Computed values

Compound, Space group, System, Functional, Remark, Result, experiment
trigonal Ga₂TeSe, No. 164, under 4 GPa, PET-OMAD-S+D3(BJ) (machine-learned potential), -, volume 23.4 A^3/atom, -
orthorhombic Nb₈Sn₃AuC₄, No. 44, under 1.5 GPa, r2SCAN meta-GGA, -, electronic DOS in a window of about ±0.4 eV centered on the Fermi energy 0.481 states/eV per atom, -
Mn4NiAl5, P4/mmm, -, HLE17, -, electronic DOS in a window of about ±0.2 eV centered on the Fermi energy 0.556 states/eV per atom; electron spin polarization in an energy window around EF -38.29 %; largest single-site spin moment (m_max) 3.282 μ_B, -
C24H12, P21/c, -, r2SCAN+D3(BJ), -, unit-cell edge length a 9.899 angstrom; lattice constant c 15.81 angstrom; volumetric mass density 1.467 g/cm3; mean nearest-neighbour (NN) spacing 1.195 angstrom; β (conventional cell) 110.4 °; shortest C–X distance (X in the first shell) 1.082 angstrom, "a = 10.049, c = 16.094 Å (on the paper's own axes)"
tetragonal SnCd₂HgS₄, No. 121, -, DFT (PBEsol), without LO-TO splitting, top zone-centre optical mode 293 cm⁻¹, -
tetragonal Fe₂CoPdNi₄, No. 123, constrained to the Fe₂PtPdNi₄ lattice, HSE06 hybrid DFT, -, electronic DOS in a window of about ±0.2 eV centered on the Fermi energy 0.278 states/eV per atom; electron spin polarization in an energy window around EF -43.34 %; largest single-site spin moment (m_max) 3.609 μ_B, -
trigonal Cd₃SSe₂, No. 156, "under uniaxial strain of +3.6% in the [0001] direction, other dimensions fixed", r2SCAN meta-GGA, -, energy difference ΔE with respect to the unstrained lattice 8.601 meV per atom; uniaxial normal stress (compression negative) 2.988 GPa, -
hexagonal Zr₂CoSi₃, No. 194, -, HSE06 hybrid DFT, -, compression modulus 178 GPa, -
monoclinic TaNb₂Co₂Al₇, No. 8, +1.5% [010] uniaxial strain, r2SCAN meta-GGA, -, electronic DOS in a window of about ±0.4 eV centered on the Fermi energy 0.615 states/eV per atom; energy difference ΔE with respect to the unstrained lattice 2.904 meV per atom; uniaxial normal stress (compression negative) 4.210 GPa, -
Ta3MoC4, R-3m, -, DFT (PBEsol), -, min. optical phonon freq. at Γ (imag. as negative) 86.44 cm⁻¹, -
Mn3Si, P63/mmc, spins up-up-down, HSE06 hybrid DFT, -, electronic DOS in a window of about ±0.2 eV centered on the Fermi energy 0.294 states/eV per atom; electron spin polarization in an energy window around EF -10.31 %; largest single-site spin moment (m_max) 3.426 μ_B, "Mn3Si (DO3, Fm-3m): ordered moment 1.72 μB (for Mn, B site)"
tetragonal La₂Rh₄CoBi₃, No. 115, -, MACE-MPA-0 (machine-learned potential), -, GH 17.21 GPa; VRH-averaged elastic modulus E 48.74 GPa; stiffness matrix element C11 118.7 GPa; stiffness matrix element C12 71.83 GPa; stiffness matrix element C13 98.09 GPa; stiffness matrix element C33 122.5 GPa, -
hexagonal Ti₂WRuN₄, No. 187, -, HISS, -, electronic DOS in a window of about ±0.2 eV centered on the Fermi energy 0.346 states/eV per atom, -
Na5CuN2, I4/mmm, -0.5% uniaxial strain along [001], DFT (PBEsol), -, electronic DOS in a window of about ±0.2 eV centered on the Fermi energy 0.425 states/eV per atom; energy difference ΔE with respect to the unstrained lattice 0.261 meV per atom; uniaxial normal stress (compression negative) -0.568 GPa, -
rhombohedral Sb₂S₃, No. 167, -, r2SCAN meta-GGA, -, hole effective mass (harmonic mean over directions) 0.781 m₀; median optical transition energy 3.742 eV, -
Ti4CdSiC2, P-6m2, on the lattice of Ti4InSiC2, HSE06 hybrid DFT, -, compression modulus 152 GPa, -